DFT results

mBJ gives Cd2HgTe3 (P3m1, no. 156) (with the lattice vectors of HgZn2Te3) a calculated E_g of 1.21 eV.
DFT-PBEsol gives Pd2Pt3RuSi3 (Amm2, no. 38) a calculated E_g of 0.00 eV.
DFT-HSE06 predicts that antiperovskite Ca3OPb has a calculated E_g of 0.44 eV.
HSE06@PBE predicts that AsGa2InP2 (I-4m2, no. 119) has a calculated E_g of 1.56 eV.
mBJ gives GeN8Si3Sn2 (Pm, no. 6) (uniaxial [001] strain of -2.4%) a calculated E_g of 2.77 eV.
SCAN gives silver arsenide (Ag3As) (Pmm2, no. 25) ((001) plane strained biaxially by -2%) a calculated E_g of 0.00 eV.
DFT (LDA) predicts that AlO6Y3 (Cm, no. 8) (external pressure of 4 GPa) has a calculated E_g of 3.80 eV.
PBE0@PBE predicts that ordered Ga0.5Al1.5O3 (R-3, no. 148) (uniaxial [0001] strain of -3%) has a calculated E_g of 7.46 eV. As measured, Ga0.5Al1.5O3 (alloy, R-3c) has a band gap of 7.88 eV (film, XPS energy-loss onset).
DFT-PBEsol gives SnGeS2 (Cc) a calculated E_g of 0.98 eV.
HSE06@PBE gives Ba2S3 (I41md) (+1.5% uniaxial strain along [001]) a calculated E_g of 2.55 eV.
PW91 predicts that Ag2MgSc (Fm-3m, no. 225) ((110) plane strained biaxially by -3.6%) has a calculated E_g of 0.00 eV.
GW (G0W0 from PBE) predicts that HfPtS4 (P2/m, no. 10) (uniaxial [001] strain of -4.5%) has a calculated E_g of 1.27 eV.
SCAN predicts that Al2Ni5Pt (R-3m, no. 166) has a calculated E_g of 0.00 eV.
DFT (LDA) gives S2Te2WZr (Pm, no. 6) a calculated E_g of 0.00 eV.
DFT-PBE gives zincblende gallium bismuthide (F-43m, no. 216) (external pressure of 2 GPa) a calculated E_g of 0.00 eV.
DFT-PBE predicts that ordered CdSe0.25Te0.75 (P3m1, no. 156) has a calculated E_g of 0.32 eV.